Simulation summary

When Zn₃Sb₂ (trizinc diantimonide) in Pn3̄m (under 3 GPa pressure) is calculated with r2SCAN, the atomic volume is 23.6 Å³/atom.

We ran r2SCAN on YZr₃ in Pm3̄m and found that its E_f is 0.15 eV/atom.

We ran GFN1-xTB (tight binding) on a sheet of Si3C5 (+1.6% biaxial strain in its plane) and found that its E(ε) − E(0) is 6.778 meV atom⁻¹ and its mean in-plane stress (σxx + σyy)/2 (negative in compression) is 3.583 N/m.

When MnNb₂O₇ in Cm is calculated with PBE+U, the net magnetization is 0.09 μB per atom.

When Ti₂V₂Si₃Ge in Pm ([100] axis strained by +2.4%, remaining dimensions unchanged) is calculated with MACE-MPA-0 (machine-learned potential), the E(ε) − E(0) is 7.043 meV atom⁻¹ and the applied uniaxial stress (σ > 0 for tension) is 6.351 GPa.

We ran LDA on SiGe₃ in R3m and found that its E_f is 0.01 eV/atom.

We ran HSE06@PBE on SnHfO₂S in P4/mmm (under 2 GPa pressure) and found that its theoretical energy gap is 1.21 eV.

When GaAlAsSb in Pmm2 is calculated with PBEsol+SOC, the theoretical energy gap is 0.00 eV.

We ran TPSS on GaTaO₄ (gallium tantalate) in P1 (remark: doubtful: it includes the strain energy of another functional's geometry) and found that its E_f is -2.32 eV/atom.

When ScInO₃ in Cm is calculated with MACE-MPA-0 (machine-learned potential), the lowest ω_opt(Γ) (< 0 if imaginary) is 56.76 1/cm.

We ran PBE on SnSi₃ in P4̄m2 (uniaxial [110] strain of +2.25%) and found that its unit cell dimension a is 4.094 Å, its unit cell dimension c is 5.755 Å, its density is 3.495 g/cm3, its mean nearest-neighbor separation is 2.463 Å, its shortest Si–neighbor distance in the first coordination shell is 2.421 Å and its longest Si–neighbour distance in the first coordination sphere is 2.589 Å.

In experiments on LaRuSi (P4/nmm), the volume is 20.92 Å³/atom (diffraction). When LaRuSi in P4/nmm is calculated with PBE, the atomic volume is 21.8 Å³/atom.

We ran PBEsol on Cu₂ScAlO₄ in C2/m (uniaxial [010] strain of -0.5%) and found that its atomic volume is 11.3 Å³/atom.

We ran SCAN on Na2LiS3 in Amm2 (at 3 GPa) and found that its theoretical lowest direct bandgap is 1.954 eV.

When Ag3AuCl4 in I4/mmm is calculated with LDA, the theoretical energy gap is 0.00 eV.

When MgCl2 (P-3m1) is measured, the volume is 22.68 Å³/atom (diffraction). We ran r²SCAN+D3(BJ) on beta-MgCl2 in P-3m1 and found that its atomic volume is 22.0 Å³/atom.